Computed values

[r2SCAN+rVV10] HfMo2O8 [P-3m1], isolated sheet, thickness 1 layer: average nearest-neighbor distance = 1.780 Å, thickness between the outermost atoms = 6.916 Å, a-axis length = 5.851 Å
[HSE] VZn3Ga3 [R-3m]: electronic DOS in a window of about ±0.4 eV centered on the Fermi energy = 0.229 states/eV per atom
[r2SCAN+SOC] AuIn8 [I4/mmm], (100) surface plane, 19.6 Å thin film: electron work function = 3.94 eV
[r²SCAN] α-PbO2, Sb substitutional on Pb (Sb_Pb), 1-in-8 replacement: a-axis length = 5.009 Å, lattice parameter b = 5.960 Å, lattice parameter c = 5.479 Å, ⟨dNN⟩ (dopant site, 6-fold coordination) = 2.019 Å, volume change per atom = -0.604 %
[HSE] MgZn3S4 [I-42m], Be substitutional on Mg (Be_Mg), 1-in-4 replacement: computed largest eigenvalue gap in the neighborhood of the Fermi level = 3.716 eV, computed ε(lowest unoccupied) − ε(highest occupied) = 3.716 eV [expt.: Zn0.75Mg0.25S (alloy, P63mc): band gap = 3.95 eV (film, 300 K, optical transmission)]
[r²SCAN] Ca3Pd2Sn3 [C2/m], (010) surface plane, 9.2 Å thin film (remark: doubtful: the cells may differ in a second way, such as a distortion that only some of them made, so their differences needn't come from the stated change): surface formation energy = 1.00 J/m^2
[PBEsol+SOC] Fe2CoB2 [P4/mbm], (101) surface plane, 3.8 Å thin film: electronic DOS in a window of about ±0.2 eV centered on the Fermi energy = 0.863 states/eV per atom, maximum spin magnetic moment on a single atom = 2.243 μ_B, maximum on-site orbital magnetic moment (absolute value) = 0.060 μ_B
[HSEsol] PtNiAl2, (110) surface slab, ~8 Å thick, outermost Al replaced by Fe: electron work function = 4.83 eV